Calculated properties

Task: estimate the DFT (r2SCAN) result for rhombohedral Hf₅Ta₂C₆O₂ in R3̄m, No. 166.
Answer: density 12.43 g cm⁻³, E_compound − E_competing phases 69 meV atom⁻¹ and total density of states (TDOS) at EF 0.18 per eV per atom

Q: What does DFT-PBEsol give for trigonal Sc₆B₈NF in P3m1, No. 156?
A: The G-modulus is 138 GPa and the Young modulus is 328 GPa.

Q: What does DFT (r2SCAN) give for the hexagonal Ca₂Sm₃Pt₃(101̄1) surface in P6₃/mcm, No. 193?
A: The γ_surf is 0.85 J m⁻².

Q: What does DFT (r2SCAN) give for tetragonal SrSnN₂ in I4̄2d, No. 122?
A: The total magnetic moment per atom is 0.00 μB/atom.

Task: estimate the DFT (r2SCAN) result for cubic CuSc₅S₈ in F4̄3m, No. 216.
Answer: G-modulus 28 GPa and Young modulus 75 GPa

Task: estimate the DFT (r2SCAN) result for rhombohedral La₄PtCu₂Si₃HCl in R3m, No. 160.
Answer: density 6.50 g cm⁻³, cohesive energy (E_coh) 4.94 eV/atom and total density of states (TDOS) at EF 0.485 per eV per atom

Task: estimate the DFT (r2SCAN) result for orthorhombic Mg₄NbRh₄Ga in Amm2, No. 38.
Answer: bulk modulus B0 109 GPa

Task: estimate the r2SCAN+rVV10 result for tetragonal Ba₂CBi in I4̄2d, No. 122.
Answer: calculated smallest direct gap 1.21 eV

Task: estimate the r2SCAN+U result for orthorhombic LiMoO₂ in Cmc2₁, No. 36.
Answer: G-modulus 34 GPa and Young modulus 93 GPa

Task: estimate the the study of a defect (r2SCAN+rVV10, against HSE06's band edges) result for indium incorporated on the tin sublattice in monoclinic RhSnCl₅ in P2₁, No. 4.
Answer: E_form (mid-gap Fermi level, growth conditions favoring the defect) 1.33 eV

Q: What does DFT (r2SCAN) give for tetragonal Co₃B in I4/mcm, No. 140?
A: The total magnetic moment per atom is 1.09 μB/atom.
In the lab, Co3B (Fe3C type, Pnma) shows a saturation moment per atom of 0.84 μB (bulk magnetic measurements).

Q: What does DFT (r2SCAN) give for tetragonal ordered In₀.₅Al₀.₅As in P4̄m2, No. 115?
A: The ΔHf is -0.49 eV/atom.

Q: What does DFT (r2SCAN) give for the orthorhombic HgZn₂Si₃As₆(131) surface in Fdd2, No. 43?
A: The γ_surf is 0.71 J m⁻².

Task: estimate the DFT (r2SCAN) result for cubic Ac₂AsSe in Fd3̄m, No. 227.
Answer: G-modulus 36 GPa and Young modulus 92 GPa

Task: estimate the DFT (r2SCAN) result for monoclinic Y₂O₂(O₂) in C2/m, No. 12.
Answer: cell volume per atom 12.9 A^3/atom
When Y2O2(O2) (P21/c) is measured, the volume is 17.16 Å³/atom (diffraction).

Q: What does hybrid DFT (HSE06) give for tetragonal MgP₂ in P4₁2₁2, No. 92?
A: The calculated smallest direct gap is 2.23 eV.

Task: estimate the DFT (r2SCAN) result for cubic CsNaMoO₄ in F4̄3m, No. 216.
Answer: electronic dielectric permittivity εel (r2SCAN meta-GGA) 2.17

Q: What does DFT (r2SCAN) give for rhombohedral Cs₂SrO₂ in R3̄m, No. 166?
A: The calculated band gap is 1.79 eV.

Task: estimate the a hybrid's calculation of manganese's light (HSE06 ΔSCF on r2SCAN+U's structure, scaled to measurement) result for titanite-type CaAlSiO₄F.
Answer: photon energy of Mn(II) emission 2 eV

Task: estimate the DFT (r2SCAN) result for trigonal KSc₂₀As₁₆Te₈ in P3̄m1, No. 164.
Answer: G-modulus 18 GPa and Young modulus 45 GPa

Q: What does DFT (r2SCAN) give for orthorhombic Sr₃Sc₂N₄ in Pnna, No. 52?
A: The ΔHf is -1.24 eV/atom.

Task: estimate the DFT (r2SCAN) result for monoclinic Nb₃Fe₃Al₂ in C2/c, No. 15.
Answer: ΔHf -0.22 eV/atom

Q: What does DFT (r2SCAN) give for tetragonal Ga₂SiO₃ in P4/n, No. 85?
A: The ΔHf is -1.94 eV/atom.

Q: What does PET-MAD, by classical dynamics at 300 K give for orthorhombic Ni₃Si₂ in Pnma, No. 62 (temperature: 1200)?
A: The coefficient of linear thermal expansion (CLTE) at 300 K from MD simulations using a universal machine-learning potential is 14.1 ppm/°C.